Within r2SCAN+rVV10, RhDySr<sub>3</sub>O<sub>6</sub> [R-3c] is found to have an incompressibility of 123 GPa. ordered Cd<sub>0.75</sub>Zn<sub>0.25</sub>Te [I-42m] was studied in r2SCAN+rVV10, where its incompressibility equals 45 GPa. Ba3NiO4 [R3c] was studied in DFT (r2SCAN), where its incompressibility equals 78 GPa. Within r2SCAN+rVV10, Ti3Sn7O20 [Cmmm] is found to have an incompressibility of 221 GPa. Zr4CuZn [P4/mcc] was studied in DFT (r2SCAN), where its incompressibility equals 109 GPa. Within r2SCAN+rVV10, pseudowollastonite-type strontium germanate is found to have an incompressibility of 74 GPa. Experiment gives SrGeO3 (Pm-3m) a bulk modulus of 194 GPa (powder X-ray diffraction in a diamond anvil cell). ZnGeP<sub>2</sub>O<sub>8</sub> [C2/m] was studied in r2SCAN+rVV10, where its incompressibility equals 98 GPa. Within DFT (r2SCAN), SnSrTeO<sub>6</sub> [P312] is found to have an incompressibility of 99 GPa. Within DFT (r2SCAN), IrSc<sub>6</sub>O<sub>12</sub> [R-3] is found to have an incompressibility of 178 GPa. Within r2SCAN+rVV10, Mg2TaN2 [P-3m1] is found to have an incompressibility of 145 GPa. zinc orthovanadate [Cmce] was studied in r2SCAN+rVV10, where its incompressibility equals 135 GPa. In the lab, it shows a bulk modulus of 120 GPa (kagome staircase, orthorhombic, XRD under pressure). Within DFT (r2SCAN), RuSrO<sub>4</sub> [I4<sub>1</sub>/a] is found to have an incompressibility of 73 GPa. Within r2SCAN+U, copper metavanadate [P-1] is found to have an incompressibility of 39 GPa. NbCrSi [P-62m] was studied in DFT (r2SCAN), where its incompressibility equals 173 GPa. Ga<sub>3</sub>Fe<sub>2</sub>Mn<sub>4</sub> [P-3m1] was studied in DFT (r2SCAN), where its incompressibility equals 98 GPa. ZnSiSb2 [I-42d] was studied in DFT (r2SCAN), where its incompressibility equals 57 GPa.